Computed values

CaRh6Si4 (space group #187) / r2SCAN / average volume per atom 14.4 Å^3/atom
CuAu-type copper gallium disulfide / r2SCAN / density 4.41 g/cm3 / decomposition energy (negative if stable) 11 meV/atom; vs observed: CuGaS2 (chalcopyrite, I-42d): density 4.38 g/cm³ (298 K)
Dy5S7 (space group #12) / r2SCAN (remark: 4f moments left out) / net magnetization 0.00 μ_B/atom
CaBe2BN3 (space group #38) / r2SCAN, static, by perturbation theory / static powder d_eff 9.38 pm/V / largest zero-frequency second-harmonic coefficient d for co-polarized fields 14.43 pm/V
KAuS2 (space group #127) / r2SCAN+rVV10 with independent particles and HSE06's gap / independent-particle electronic dielectric constant 6.46 / spread in the absorption edge across light polarizations 0.00 eV / theoretical maximum solar cell efficiency for a film 500 nm thick 8.6 % / absorption coefficient at 589 nm 0.00 per μm
zinc tungstate (space group #12), no spin / r2SCAN / density 6.76 g/cm3 / E_coh 5.58 eV per atom; vs observed: ZnWO4 (sanmartinite, P2/c): density 7.872 g/cm³ (X-ray density)
tetragonal TlSe (space group I4/mcm) / r2SCAN, of the electrons alone, at long wavelengths / birefringence 0.317 / optical refractive index 3.280
Pd5CdAs (space group #123) / r2SCAN+rVV10 / heat of formation -0.42 eV per atom
Na5TiN3 (space group #189) / r2SCAN / density 2.35 g/cm3 / decomposition energy (negative if stable) 377 meV/atom / E_coh 2.86 eV per atom / N(EF) 0.27 per eV per atom
NaCuH2 (space group #122) / r2SCAN / density 3.47 g/cm3 / decomposition energy (negative if stable) 38 meV/atom / E_coh 2.54 eV per atom
CaGeF6 (space group #148) / r2SCAN / average volume per atom 14.3 Å^3/atom
molybdenum(VI) oxide (space group #6) / r2SCAN+rVV10 / average volume per atom 13.1 Å^3/atom; vs observed: MoO3 (Pnma): volume 12.69 Å³/atom (diffraction)